We ran MS-B86bl on NbCoNiAl (P4/nmm) (remark: doubtful) and found that its maximum atom-resolved spin moment is 1.272 μB.

We ran RPA@r2SCAN on Fe3AlSiGe (P4mm) and found that its relative energy vs. P4/mmm ordering is -13.31 meV atom⁻¹.

When Y2ScGaN4 (Pmm2) is calculated with HSEsol, the calculated E_g^dir is 1.532 eV.

We ran HSE06 on ScBiS3 (R3c) (+2% biaxial strain in the (0001) plane) and found that its out-of-plane strain ε_⊥ for the (0001) orientation is -1.753 %.

We ran r²SCAN on Mn3Fe2Co2 (R3m) (+0.5% biaxial strain in the (0001) plane) and found that its out-of-plane strain ε_⊥ for the (0001) orientation is -0.230 %.

Experimentally, AgNCO (Cmcm) at ambient pressure has an optical gap of 4.0 eV (optical). When AgNCO (Cmcm) (at 4 GPa) is calculated with PBEsol+D3, the calculated band gap is 1.52 eV.

Experiment gives TlInSe2 (TlSe type, I4/mcm) a smallest direct gap of 1.36 eV (single crystal, forbidden direct transition, extrapolated to zero pressure, optical absorption). We ran HSE06@PBE on TlInSe2 (I4/mcm) (on the lattice of TlInTe2) and found that its calculated E_g^dir is 1.556 eV.

We ran r²SCAN on FeRh2Al3 (P4/mmm) and found that its lowest zone-center optical phonon frequency (negative if imaginary) is 128.7 1/cm.

We ran rVV10 on C22F14 (P2_1/c) (-3% biaxial strain in the (010) plane, other dimensions held) and found that its directionally averaged hole effective mass (harmonic mean) is 1.790 m₀, its E_strain is 3.798 meV atom⁻¹ and its mean biaxial stress (tension positive) is -2.199 GPa.

When Sb2InSe4Cl (C2/m) is calculated with vdW-DF3-opt2, the mean atomic volume is 25.5 Å³/atom.

We ran r²SCAN on MgYIr4 (F-43m) and found that its B_0 is 214 GPa.

When YRhH6 (R-3m) is calculated with HSE06, the enthalpy of formation is -0.51 eV/atom.